Simulation summary

At the r2SCAN+rVV10 level, intermetallic V2Co [Fmmm] shows an average DOS within approximately ±0.2 eV of the Fermi level of 1.261 states/eV per atom and a ⟨vF⟩ of 2.875 10⁵ m/s.

At the TM level, ZrCo2BSi [I4mm] shows a volume of 11.6 Å3/atom.

According to PET-OMAD-S (machine-learned potential), In6BiSbTe4 [C2/m] has a formation enthalpy of -0.19 eV/atom.

According to MS-B86bl, Sc2MoN4 [Fddd] has a conduction-band effective mass of 0.40 m_e.

At the PBEsol level, Mg2SiS4 [Fd-3m] shows a lowest ω_opt(Γ) (< 0 if imaginary) of 101.6 cm⁻¹ and a birefringence Δn (ne − no) of 0.000.

At the vdW-DF3-opt1 level, Ba2Sn3O8 (barium tin oxide) [C2/m] shows a harmonic mean of the directional hole effective masses of 2.160 m_e.

According to r2SCAN, CuAlBr4 (copper(I) tetrabromoaluminate) [I-4] has a calculated smallest valence-to-conduction band gap at the same k-point of 2.931 eV. Measurements on CuAlBr4 (P-42c) find an optical gap of 4.39 eV (powder, diffuse reflectance onset).

According to PBEsol, ordered Ba0.75Sr0.25O [Cmmm] has a formation enthalpy of -2.67 eV/atom.

At the PBEsol level, ZrZn2Ga [Fm-3m] shows a lowest ω_opt(Γ) (< 0 if imaginary) of 123.9 cm⁻¹.

At the MACE-MPA-0+D3(BJ) (machine-learned potential) level, H2As2ZrO6 [P-3m1] (remark: doubtful: it relaxed to a cell whose proportions differ from the given one's by over 8%) shows a volume of 15.7 Å3/atom.

At the r2SCAN+SOC level, intermetallic Ag2IrCuAl2 [F222] (on the lattice of Ru2IrCuAl2) shows an average DOS within approximately ±0.2 eV of the Fermi level of 0.298 states/eV per atom.

According to PET-OMat-S (machine-learned potential), intermetallic MoPt2 [Immm] (+1.6% biaxial strain in the (100) plane) has a strain energy of 11.57 meV atom⁻¹ and an avg. in-plane stress (+ = tension) of 7.467 GPa.